First-principles data

Formula; Space group; Case; Theory; Computed E_g^dir [eV]; experiment
Li3As; Fm-3m; (110) surface, 6.5 Å film; GGA-PBE; 0.712; -
SrBaH4; P4/mmm; (101) surface, 3.5 Å film; HSEsol; 3.559; -
ordered Si0.5Ge0.5(100) slab; Pmma, orthorhombic; 7.9-Å-thick slab passivated with hydrogen; HSEsol; 1.847; -
zinc-blende CuCl; F-43m, cubic; -; GGA-PBE; 0.377; band gap 3.42 eV (single crystal, direct)
beta-SiC; -; -; HSE06@PBE; 5.737; smallest direct gap 6.0 eV (3C, 298 K)
rutile GeO2(101) slab; -; 7.2-Å-thick slab; HSE06@PBE; 2.847; bulk GeO2 (rutile, P42/mnm): band gap 4.6 eV
14H-CdI2; -; free-standing 2D crystal, 2L; PBEsol+D3(BJ); 2.630; CdI2 (P63mc): smallest direct gap 3.8 eV (at an unstated temperature, by optical reflectivity, on a single crystal)
BiSbS3; R3m, rhombohedral; free-standing 2D crystal, thickness 1 layer; PBE0@PBE; 2.280; -